Simulation summary

formula & space group & system & functional & remark & result & expt. \\
\hline
Ag₃Pd₂Mg & P6/mmm & - & r²SCAN+SOC & - & density of electronic states g(E) within roughly 0.2 eV on either side of the Fermi level 0.284 states/eV per atom & - \\
Ca₄Si₂SeS₇ & Pm & - & r2SCAN & - & mass density 2.653 g/cm3; ⟨d_NN⟩ 2.333 Å; a 6.060 Å; unit cell dimension b 9.437 Å; lattice parameter c 6.063 Å; interaxial angle β in the conventional cell 110.2 degrees & - \\
Cs2Ti2O5 & C2/m & - & HSE06 & doubtful & electron band mass 3.06 m0 & - \\
BaTa2O6 & P-31m & - & MS2 & - & V/N 15.7 Å³ per atom & - \\
SnBa₄SiS₈ & Pm & - & PBEsol & - & theoretical band-gap energy 2.22 eV & - \\
PdRb₂S₂ & Immm & under uniaxial strain of +1% in the [100] direction & r²SCAN+SOC & - & strain energy 0.754 meV per atom; uniaxial stress σ (positive in tension) 0.911 GPa & - \\
CaZnGe & F-43m & - & vdW-DF & - & density of electronic states g(E) within roughly 0.2 eV on either side of the Fermi level 0.087 states/eV per atom & - \\
AuCuLu₁₀ & I4/mmm & - & PBEsol & without LO-TO splitting & highest-frequency Γ mode without LO–TO splitting 118 cm^-1 & - \\
In₆Rh & P4/mmm & - & r2SCAN & - & ΔE_f -0.14 eV/atom & - \\
Al₆IrLa & P4/mmm & - & HSE06 & doubtful: it includes the strain energy of another functional's geometry & ΔE_f -0.64 eV/atom & - \\
AlZn₂Ti₃ & P4/mmm & - & r2SCAN & - & ΔE_f -0.30 eV/atom & - \\
xenotime-type GdAsO₄ & - & strained +1.12% in shear between [110] and [001] & PET-OMat-S (machine-learned potential) & without LO-TO splitting & highest-frequency Γ mode without LO–TO splitting 827 cm^-1 & unstrained GdAsO4 (I41/amd): highest zone-centre phonon 887 cm⁻¹ (polarised Raman) \\
NbLa₂KO₆ & C2/m & (001)-plane biaxial strain: -1% & r2SCAN & - & theoretical band-gap energy 4.20 eV & - \\
In₂ScYN₄ & R3̄m & - & HSE06+BSE & - & refractive index n at 589 nm with electron-hole interaction 2.978 & - \\
ordered PbS₀.₈Te₀.₂ & R3̄m & (112̄0)-plane biaxial strain: -2% & PET-OMat-S (machine-learned potential) & - & strain energy 6.110 meV per atom; mean in-plane stress σ_∥ (positive = tensile) -1.776 GPa & - \\
inverse Heusler AlFeMn₂ & - & - & RPA@PBEsol & doubtful: it includes the strain energy of another functional's geometry & ΔE_f -0.18 eV/atom & - \\